- CaV2O6 (#225), using the CaTa2O6 cell parameters: PBE calculated bandgap energy 0.00 eV
- fcc CrH2: MACE-MPA-0 (machine-learned potential) (remark: not the ground state) atomic volume 5.8 Å³/atom
- SrTiO3 (#99): SCAN calculated bandgap energy 2.25 eV [lab value: SrTiO3 (cubic perovskite, Pm-3m): band gap 3.3 eV (indirect, approximate)]
- Pb6PAs3 (#166): PBEsol (remark: doubtful) density of states at the Fermi level 0.150 states/eV per atom
- NaSbO3 (P4/mbm): PBEsol crystallographic density D_x 5.476 g/cc, mean distance to the closest neighbouring atom 2.075 Å, lattice parameter along the a axis 5.427 Å, lattice parameter c 3.969 Å, ⟨d⟩ from the Sb site to its 6 NNs 1.984 Å [lab value: NaSbO3 (brizziite, R-3): density 4.82 g/cm³ (specific gravity)]
- Ge: PBE Hill shear modulus 44.05 GPa, isotropic Young's modulus in the Voigt–Reuss–Hill (VRH) scheme 106.2 GPa, c11 104.4 GPa, c12 37.89 GPa, c44 53.15 GPa, Poisson's ratio (Voigt–Reuss–Hill average) 0.205 [lab value: shear modulus 55 GPa (polycrystal, 298 K), Young's modulus 132 GPa, C11 129.2 GPa (single crystal, 273 K, high purity), C12 48.3 GPa (single crystal, 298 K), C44 67.1 GPa (single crystal, 298 K), Poisson's ratio 0.27 (298 K)]
- B2 LaMg (#221): PBE atomic volume 31.2 Å³/atom [lab value: volume 31.29 Å³/atom (diffraction)]
- In2Al2PBi3 (Pmm2), +1.2% biaxial strain in the (010) plane: PBEsol calculated bandgap energy 0.00 eV